{"formula": "CdMg2ZnS4", "sg": "P3m1", "case": "P3m1 ordering, 20% unlike pairs", "xc": "PBEsol", "mean atomic volume [Å³/atom]": 22.2}
{"formula": "Ni3Co4Ga", "sg": "P4/mmm", "xc": "PBEsol", "mean atomic volume [Å³/atom]": 10.7}
{"formula": "Ag2FeCuP2O8", "sg": "P-4", "xc": "r2SCAN", "mean atomic volume [Å³/atom]": 13.3}
{"formula": "LuFeZn4", "sg": "F-43m", "xc": "r2SCAN", "mean atomic volume [Å³/atom]": 15.2}
{"formula": "La2Ni4ZnTl3", "sg": "P-4m2", "xc": "MACE-MPA-0 (machine-learned potential)", "mean atomic volume [Å³/atom]": 21.1}
{"formula": "Hf2N2O", "sg": "C2/m", "xc": "PBEsol", "mean atomic volume [Å³/atom]": 11.6}
{"formula": "MgHf4N5", "sg": "I4/m", "case": "uniaxially strained by +1.5% along [001]", "xc": "r2SCAN", "mean atomic volume [Å³/atom]": 11.4}
{"formula": "BaIrPtO6", "sg": "P312", "case": "+1% (0001) biaxial strain", "xc": "LDA", "remark": "doubtful", "mean atomic volume [Å³/atom]": 14.6}
{"formula": "Ta2NbW5", "sg": "Amm2", "xc": "r2SCAN", "mean atomic volume [Å³/atom]": 16.5}
{"formula": "LaTaN2O", "sg": "Fmmm", "case": "-1.5% biaxial strain in the (001) plane", "xc": "PET-MAD-S 1.6+D3(BJ) (machine-learned potential)", "mean atomic volume [Å³/atom]": 12.7}
{"formula": "Ba2TlNbO6", "sg": "R-3", "xc": "r2SCAN", "mean atomic volume [Å³/atom]": 15.0}
{"formula": "TiNi6Zn", "sg": "P-6m2", "xc": "PBEsol", "mean atomic volume [Å³/atom]": 11.1}
{"formula": "dichromium boride", "sg": "I4/mcm", "case": "under an applied pressure of 1.5 GPa", "xc": "r2SCAN-L", "mean atomic volume [Å³/atom]": 9.2, "observed": "Cr2B (I4/mcm) at ambient pressure: volume = 9.67 Å³/atom (diffraction)"}
{"formula": "La4Y2Ge3Se3", "sg": "C2/m", "xc": "PET-OMat-S (machine-learned potential)", "mean atomic volume [Å³/atom]": 28.3}
{"formula": "molybdenum diselenide", "sg": "P-6m2", "case": "under an applied pressure of 4 GPa", "xc": "HSE06+D3", "mean atomic volume [Å³/atom]": 19.2}
{"formula": "NiIr2Cu21", "sg": "P2/m", "xc": "PBEsol", "mean atomic volume [Å³/atom]": 11.6}
{"formula": "CoPd2PtS6", "sg": "R-3", "xc": "HISS", "mean atomic volume [Å³/atom]": 16.9}
{"formula": "corundum-type Mg4Ta2O9", "case": "under an applied pressure of 3 GPa", "xc": "PBEsol", "mean atomic volume [Å³/atom]": 10.6, "observed": "Mg4Ta2O9 (P-3c1) at ambient pressure: volume = 10.82 Å³/atom (diffraction)"}
{"formula": "Hf3Rh", "sg": "Cmcm", "xc": "r2SCAN", "mean atomic volume [Å³/atom]": 19.8}
{"formula": "Nb3TaMo4", "sg": "P4/mmm", "xc": "PBEsol", "mean atomic volume [Å³/atom]": 16.3}
{"formula": "Rb3RuH6", "sg": "Fm-3m", "case": "under an applied pressure of 3 GPa", "xc": "PBEsol", "mean atomic volume [Å³/atom]": 14.9}
{"formula": "Li2SiSe3", "sg": "Cmc2_1", "xc": "r2SCAN", "mean atomic volume [Å³/atom]": 23.0}
{"formula": "Sn6AlGaN2", "sg": "Amm2", "xc": "SevenNet-0 (machine-learned potential)", "remark": "doubtful: it relaxed to a cell whose proportions differ from the given one's by over 8%", "mean atomic volume [Å³/atom]": 21.2}
{"formula": "Y6ScInN8", "sg": "P2/m", "xc": "r2SCAN", "mean atomic volume [Å³/atom]": 14.0}